| Crystal | Symmetry | Case | Method | Result | experimental value |
|---|---|---|---|---|---|
| BaSrNBr | R3m | - | DFT (PBEsol) | mean atomic volume 26 Å^3/atom | - |
| Pd-Tl compound Pd$_{2}$Tl$_{3}$ | P$\bar{3}$m1 | - | MACE-MPA-0 (machine-learned potential) | softest optical mode frequency at q = 0 (negative if unstable) 44.73 cm-1 | - |
| tetragonal SrTiO$_{3}$ | I4/mcm | - | DD-PBE0 | calculated bandgap 3.4 eV | band gap = 3.2 eV (single crystal, 4.2 K, spectroscopic ellipsometry) |
| bismuth scandium aluminum oxide Bi$_{2}$ScAlO$_{6}$ | R3 | -0.75% equibiaxial strain in (0001) | N12 | direction-averaged optical dielectric constant 5.816; static refractive index n(0) averaged over directions 2.412; double refraction (n$_{e}$ − n$_{o}$) -0.067 | - |
| As3 P1 Si1 Sn1 Zn2 | P1 | - | r2SCAN+SOC | mean atomic volume 23 Å^3/atom | - |
| ordered HgS$_{0.4}$Se$_{0.6}$ | R3m | in the Cd$_{5}$S$_{2}$Se$_{3}$ lattice | optB88-vdW | calculated bandgap 0.0 eV | - |
| Ag2 Al1 Cu2 In1 Ti2 | P$\bar{4}$m2 | - | PET-OMat-S (machine-learned potential) | ΔE$_{f}$ -0.1 eV/atom | - |
| scandium gallium nitride Sc$_{6}$Ga$_{2}$N | Fm$\bar{3}$m | - | WC | mean density of states in a window of roughly ±0.2 eV centred on E$_{F}$ 0.877 states/eV per atom | - |